Formula; Symmetry; Functional; Remark; Result; lab value
V3CrMg2O8; R-3; r2SCAN+U; -; "average Bader volume of Mg 5.2 Å³; average Bader volume of Cr 7.6 Å³; average Bader volume of V 7.8 Å³; average Bader volume of O 13.4 Å³"; -
ordered YMg0.5Zn1.5Au2; P-4m2; DFT (r2SCAN); -; "interband ε2 at 0.5 eV 115; interband ε2 at 0.75 eV 57; interband ε2 at 1 eV 29; interband ε2 at 1.25 eV 19; interband ε2 at 1.5 eV 15; interband ε2 at 2 eV 7.6"; -
Dy4FeGa12; Im-3m; DFT (r2SCAN); -; principal EFG component Vzz at the Fe site 0.00 ×10²¹ V/m²; -
AuCo4Ti5; P4/mmm; DFT (r2SCAN); -; "CIE L* 73; redness (a*) 2; CIE 1976 b* coordinate -6; CIELAB chroma C* 6"; -
InZnPtPd; F-43m; DFT (r2SCAN); -; "distance between the nearest palladium and zinc atoms 2.74 angstrom; distance between the nearest platinum and indium atoms 2.74 angstrom; distance between the nearest platinum and zinc atoms 2.74 angstrom"; -
Ga4Rh2ScY; Amm2; DFT (r2SCAN); -; "ε′(633 nm) -3.3; imaginary part of the dielectric constant at a wavelength of 633 nm 16"; -
CmF3; P63/mmc; DFT (r2SCAN); -; Cm local moment mCm 6.47 μ_B; -
InCu2BiSe4; I-42m; r2SCAN+rVV10; -; "distance between the nearest copper and selenium atoms 2.42 angstrom; distance between the nearest indium and selenium atoms 2.61 angstrom; distance between the nearest bismuth and selenium atoms 2.83 angstrom"; -
PtPdBa4; C2/c; r2SCAN+rVV10; -; density of states at the Fermi energy including spin-orbit interaction 0.50 per eV per atom; -
Mo6NbHf; Amm2; DFT (r2SCAN); -; "reflectivity for light of wavelength 450 nm 59 %; reflectivity for light of wavelength 550 nm 61 %; reflectivity for light of wavelength 633 nm 60 %; reflectivity for light of wavelength 650 nm 61 %"; -
MoSeS3Cl; P-1; r2SCAN+rVV10; -; "n-type DOS effective mass 3.2 mₑ; 300 K effective density of conduction-band states NC 1.5e+20 per cm³; energy separation between the two lowest conduction bands 0.42 eV; hole effective mass mp* 2.2 mₑ; mdh* 2.8 mₑ; effective valence band density of states (300 K) 1.2e+20 per cm³"; -
KMgUBr6; P-31c; r2SCAN+U; -; "n-type DOS effective mass 6.8 mₑ; 300 K effective density of conduction-band states NC 4.5e+20 per cm³; energy offset of the next same-spin conduction band 0.00 eV; energy of the opposite-spin conduction band minimum above the CBM 0.29 eV; mdh* 35 mₑ; effective valence band density of states (300 K) 5.2e+21 per cm³"; -
C22H25NO5S; P1; r2SCAN+rVV10; -; "absolute value of the nuclear quadrupole coupling constant of sulfur 29.6 MHz; S NQR frequency ν_NQR (highest line) 16.6 MHz"; -
CdAg2TlCl8; P2/m; r2SCAN+rVV10; -; net magnetic moment μ 0.00 μB per atom; -
CsPuF3; C2/m; DFT (r2SCAN); -; "formation energy relative to the convex hull 99 meV atom⁻¹; E_coh 4.63 eV/atom; mass density 6.35 g/cc; E_form (SOC) -3.267 eV/atom"; -
BeLuKF6; P21/m; DFT (r2SCAN); -; "effective mass of holes in the b direction 12 mₑ; effective mass of holes in the c direction 25 mₑ"; -
CsRuP2O7; C2; DFT (r2SCAN); -; enthalpy of formation -2.04 eV/atom; -
InRu6La12; Im-3; DFT (r2SCAN); -; "mean Bader charge on lanthanum atoms 0.90 e; mean Bader charge on ruthenium atoms -1.47 e; mean Bader charge on indium atoms -1.47 e"; -
Hg2Na3; P42/mnm; DFT (r2SCAN); -; "400–700 nm absorption cross section per volume of a sphere in water in the small-particle limit 48 μm²/μm³; 700–1350 nm absorption cross section per volume of a sphere in water in the small-particle limit 4.6 μm²/μm³"; -
Ru2HfGa; P4/mmm; DFT (r2SCAN); -; "bare intraband plasma frequency ħω_p 4.88 eV; lowest principal unscreened plasma frequency 4.54 eV; energy of the lowest plasmon mode 16.71 eV; solar absorptance at zero transmittance 50 %; T_lum (film thickness 10 nm) 21 %; spectral width of the indefinite-permittivity range 0.00 eV"; -
Tb3PmNa4S8; R-3m; DFT (r2SCAN); 4f levels left out; computed energy gap 2.60 eV; -
Ca3Rh2Zn; R-3c; DFT (r2SCAN); -; "interband ε2 at 0.5 eV 18; interband ε2 at 0.75 eV 10; interband ε2 at 1 eV 13; interband ε2 at 1.25 eV 11; interband ε2 at 1.5 eV 14; interband ε2 at 2 eV 12"; -
Zr3Y2CaN6; C2/m; DFT (r2SCAN); -; second-order elastic constant C46 -2.0 GPa; -
PaPb2Rb3Se6; C2/m; r2SCAN+rVV10; -; mean atomic volume 32.3 Å3/atom; -
PbFeB2O6; R-3; r2SCAN+U; -; "magnetic moment at the Pb site -0.15 μ_B; magnetic moment at the Fe site 4.02 μ_B"; -
Fe4LuGe2; P42/mnm; DFT (r2SCAN); -; "magnetic moment at the Lu site -0.13 μ_B; magnetic moment at the Fe site 2.66 μ_B; magnetic moment at the Ge site -0.07 μ_B"; ordered moment = 0.44 μB (for Fe, in the low-temperature orthorhombic phase, by neutron diffraction)
ordered ScI0.5Br1.5; C2/m; r2SCAN+rVV10 shifted to the HSE06 gap; -; "RI at 589 nm (along b) 2.07; n (λ = 589 nm, E nearly ⊥ bc) 2.13; refractive index at 589 nm at 5° to the c axis 2.82"; -
K4Ba2SnP4; Cc; r2SCAN+rVV10; -; "distance between the nearest tin and phosphorus atoms 2.53 angstrom; distance between the nearest potassium and phosphorus atoms 3.17 angstrom; distance between the nearest barium and phosphorus atoms 3.23 angstrom"; -
GaIn2BiS6; C2/c; r2SCAN+rVV10; -; "principal EFG component Vzz at the Bi site 11.1 ×10²¹ V/m²; EFG asymmetry parameter η at the Bi site 0.69; absolute value of the nuclear quadrupole coupling constant of bismuth 113 MHz; Bi NQR frequency ν_NQR (highest line) 18.1 MHz; principal EFG component Vzz at the In site -11.0 ×10²¹ V/m²; EFG asymmetry parameter η at the In site 0.56"; -
TaMnRu2; P4/mmm; DFT (r2SCAN); -; "average Bader volume of Ta 12.8 Å³; average Bader volume of Mn 10.7 Å³; average Bader volume of Ru 17.6 Å³"; -
IrFeMg2O6; R3; r2SCAN+U; -; "resistivity × MFP, worst axis 596 ×10⁻¹⁶ Ω m²; spin polarization P of the electric current 100 %"; -
Eu2K5Si4O13F; P21/m; r2SCAN shifted to the HSE06 gap; -; "energy at which direct absorption first reaches 1 per micrometre 3.59 eV; computed absorption onset energy minus bandgap 0.25 eV; energy at which direct absorption first reaches 10 per micrometre 9.12 eV; coefficient of direct absorption for 589 nm light 0.00 per μm; η_max of an ideal 0.5 μm thick solar cell (direct transitions only) 1.0 %"; -